Crystal  Space group  Case  Method  Remark  Result  expt.
chalcopyrite magnesium silicon arsenide  -  -  DFT-r2SCAN  -  εs 11  -
CaCu2Ge2  I4/mmm  -  DFT-PBEsol  -  c-axis resistivity–mean free path product 9.291 10⁻¹⁶ Ω m²  -
KSnH  Ama2  -  DFT-HSE06  -  theoretical energy band gap 1.0 eV  -
HfCo2In  Fm-3m  -  r²SCAN+rVV10  -  magnetization M 0.3 μB/atom  -
Ba2Ca6ZnAg3  I4mm  -  MS-B86bl  -  near-Fermi-level density of states (DOS, window half-width ≈ 0.4 eV) 0.840 states/eV per atom  -
Sr2CaSe3  P-3m1  -  DD-RSH-CAM  -  theoretical energy band gap 3.5 eV  -
L1₂-ordered Pt3Ag  -  uniaxially strained by +1.6% along [001]  PET-OMat-S (machine-learned potential)  -  volume 16 Å³ per atom  unstrained Pt3Ag (Pm-3m): volume = 14.83 Å³/atom (diffraction)
Lu4Ir2AgAuC2  I4/mmm  -  DFT-r2SCAN  -  volume 18 Å³ per atom  -
Ta2Nb2S7Se  P3m1  -  DFT-HSE06  doubtful: it includes the strain energy of another functional's geometry  ΔHf -1.1 eV per atom  -
Ge3Si5  R3m  uniaxially strained by +1.6% along [0001]  HSE12s  -  minimum optical phonon frequency ω_min at the Γ point (imaginary modes negative) 66.99 cm⁻¹  -
Sr3Fe2O5  Immm  P = 2 GPa  DFT-PBEsol  doubtful  volume 13 Å³ per atom  -
Lu3CuO6  P-1  uniaxially strained by +1% along [100]  DD-r²SCANH+SOC  -  theoretical energy band gap 2.3 eV  -